Calculated properties

defect chalcopyrite cadmium indium telluride | HISS | calculated E_g (HISS) 1.93 eV | calculated HISS minimum direct gap minus fundamental gap 0.00 eV; vs experiment: band gap = 1.27 eV (optical absorption)
SrGe2O3 in Cmcm | HISS | calculated E_g (HISS) 3.43 eV | calculated HISS minimum direct gap minus fundamental gap 0.29 eV
D022 vanadium trialuminide | HISS | calculated E_g (HISS) 0.00 eV
Mg2CdTe3 in Cc | HISS | calculated E_g (HISS) 3.01 eV | calculated HISS minimum direct gap minus fundamental gap 0.00 eV
AgIn5Se8 in P-42m | HISS | calculated E_g (HISS) 1.52 eV | calculated HISS minimum direct gap minus fundamental gap 0.09 eV; vs experiment: band gap = 1.1 eV (polycrystal, UV-vis absorption edge)
HgS (mercury sulfide) in P6_3mc | HISS | calculated E_g (HISS) 0.78 eV | calculated HISS minimum direct gap minus fundamental gap 0.00 eV; vs experiment: HgS (α (trigonal)): band gap = 2.0 eV
MgGa2GeN4 in Pmn21 | HISS | calculated E_g (HISS) 4.49 eV | calculated HISS minimum direct gap minus fundamental gap 0.00 eV
ordered Mg0.25Cd0.75Te in I-42m | HISS | calculated E_g (HISS) 2.29 eV | calculated HISS minimum direct gap minus fundamental gap 0.00 eV
As4S4 in C2/c | HISS | calculated E_g (HISS) 2.67 eV | calculated HISS minimum direct gap minus fundamental gap 0.18 eV; vs experiment: As4S4 (α-realgar, P21/c): band gap = 2.4 eV
Zn4OTe3 in P-43m | HISS | calculated E_g (HISS) 0.58 eV | calculated HISS minimum direct gap minus fundamental gap 0.00 eV
BaSn3O4 in P-62c | HISS | calculated E_g (HISS) 2.88 eV | calculated HISS minimum direct gap minus fundamental gap 0.00 eV
MgBe2Se3 in Cc | HISS | calculated E_g (HISS) 3.92 eV | calculated HISS minimum direct gap minus fundamental gap 0.32 eV